[GGA-PBE] cubic RaPd2 [No. 227]: volume = 23.1 A^3/atom
[r²SCAN+rVV10] Sr2ZnN2 [I4/mmm]: net spin moment = 0.00 μB/atom
[r²SCAN] hexagonal ThNi5 [No. 191]: E_form = -0.36 eV per atom [lab value: formation enthalpy -209 kJ/mol (give or take 0.02, by direct synthesis calorimetry)]
[r²SCAN] tetragonal LiPbF3 [No. 99]: volumetric mass density = 7.35 g/cm^3, cohesive energy = 4.20 eV per atom
[VASP (PBEsol)] 4H-SiC, doped with 10^17.8 cm⁻³ Al, grown at 1500 °C with anion share 0.9 and 10^−1 bar of hydrogen, annealed at 1200 °C (remark: hydrogen from H2 or its compound with the anion, whichever gives it the lower chemical potential; an upper limit): decimal logarithm of the compensation charge density in cm⁻³ = 12
[RPBE] (112)-oriented tetragonal Pt5SnP surface [No. 123]: RPBE E_ad(CO) = -1.57 eV
[VASP (PBEsol with hybrid band edges)] Cu2O with 10^15 nitrogen dopant atoms per cubic centimetre, synthesized at 780 °C with the anion share set to 0: decimal logarithm of the hole number density per cubic centimetre = 16.59, decimal logarithm of the compensation charge density in cm⁻³ = 18.36
[r²SCAN] Cs2LiCoH6 [P-3m1]: net spin moment = 0.00 μB/atom
[r²SCAN] tetragonal PaPt3Ge [No. 129]: calculated electronic band gap = 0.00 eV
[r²SCAN] monoclinic LaCuSe2 [No. 14], V_Se⁰, Se-rich chemical potentials: ΔE_f = 3.56 eV
[HSE06] monoclinic Tl2CdCl4 [No. 15]: calculated min. direct gap = 4.23 eV
[r²SCAN+rVV10] Hg3Te2Cl2 [I213]: calculated electronic band gap = 2.09 eV [lab value: band gap 2.6 eV]
[DD-r²SCANH] NaAlH4 [I41/a]: DD-r2SCANH minimum direct gap minus fundamental gap = 0.16 eV
[r²SCAN] (100)-oriented monoclinic HfZr2 surface [No. 12]: work function = 3.50 eV
[r²SCAN] Na3In2(PO4)3 [C2/c]: volumetric mass density = 4.04 g/cm^3, energy relative to competing phases = -20 meV atom⁻¹, cohesive energy = 4.97 eV per atom [lab value: density 4.048 g/cm³ (monoclinic, X-ray density)]
[VASP (PBEsol with hybrid band edges)] GaSb, doped with 10^19.75 cm⁻³ Be, grown at 700 °C with anion share 0.65 and 10^−0.5 bar of hydrogen, annealed at 550 °C: decimal logarithm of the hole number density per cubic centimetre = 19.75, decimal logarithm of the compensation charge density in cm⁻³ = 16.55, log₁₀(solubility/cm⁻³) = 19.97, μ − μ_sat = -0.109 eV